Simulation summary

We ran DFT-PBEsol on HfPtSi (F$\bar{4}$3m, no. 216) and found that its effective mass of electrons is 1.04 mₑ.
When WMo$_{2}$ (C2/m, no. 12) is calculated with DFT-PBEsol, the volume is 15 Å³ per atom.
We ran DFT (r2SCAN) on ZrSi$_{5}$Ge$_{6}$ (P3m1, no. 156) and found that its volume is 22 Å³ per atom.
We ran PET-OMat-S (machine-learned potential) on EuNaInHg (P4/nmm) and found that its bulk modulus K is 25 GPa.
We ran DFT (r2SCAN) on NbMo (Pm$\bar{3}$m, no. 221) and found that its DOS near E$_{F}$ (about ±0.2 eV) is 0.567 states/eV per atom and its mean Fermi speed is 8.563 10⁵ m/s.
When NbAs (Fm-3m) is calculated with DFT (r2SCAN), the calculated E$_{gap}$ is 0.0 eV. In the lab, NbAs (I41md) shows a band gap of 0 eV (metallic, no gap).
When In$_{2}$GaAl$_{2}$N$_{5}$ (R3m, no. 160) is calculated with DFT-PBE, the volume is 13 Å³ per atom.
We ran DFT-PBEsol on bismuth manganite (R3c, no. 161) and found that its DOS near E$_{F}$ (about ±0.2 eV) is 0.137 states/eV per atom, its spin polarization around the Fermi energy is 97.74 % and its maximum atom-resolved spin moment is 3.634 μ_B. Experimentally, BiMnO3 (monoclinic perovskite, C2) has an ordered moment of 3.2 μB (for Mn, 20 K, neutron powder diffraction).
We ran DFT-PBE on Al$_{3}$Cu (I4/mmm, no. 139) and found that its DOS(E$_{F}$) is 0.343 states/eV per atom and its mean Fermi speed is 12.76 10⁵ m/s.
We ran rigid-ion Morse (force field) on titanium dioxide (P3$_{2}$21, no. 154) and found that its volume is 19 Å³ per atom. In the lab, TiO2 (P42/mnm) shows a volume of 10.38 Å³/atom (diffraction).
We ran DFT (LDA) on Co$_{2}$NiGe$_{6}$ (P$\bar{3}$m1, no. 164) (at 6 GPa) and found that its lattice constant a is 3.892 angstrom, its c is 9.458 angstrom, its mass per unit volume is 8.194 g/cm^3, its nearest-neighbor distance averaged over all atoms is 2.355 angstrom, its minimum first-shell distance around Ni is 2.387 angstrom and its maximum distance from Ni to its first-shell neighbors is 2.417 angstrom.
We ran HSE03 on a two-dimensional (2D) nanosheet of lead(II) oxide (+1.2% uniaxial strain in its plane, at right angles to a shortest lattice vector) and found that its calculated E$_{g}$ (direct) is 3.518 eV.
We ran PBE+D3 on clinocervantite (antimony tetroxide) and found that its volume is 13 Å³ per atom. In experiments on it, the volume is 12.66 Å³/atom (diffraction).
When Rb2Sn2O3 (R-3m) (+1% biaxial strain in the (0001) plane, other dimensions held) is calculated with GLLB-SC, the calculated E$_{g}$ (direct) is 2.731 eV.
We ran MACE-MPA-0 (machine-learned potential) on CaAl$_{2}$ZrO$_{6}$ (P4/mmm, no. 123) and found that its enthalpy of formation is -3.0 eV/atom.
We ran DFT-PBE on Ca$_{2}$Fe$_{21}$B$_{6}$ (Fm$\bar{3}$m, no. 225) and found that its maximum atom-resolved spin moment is 2.550 μ_B.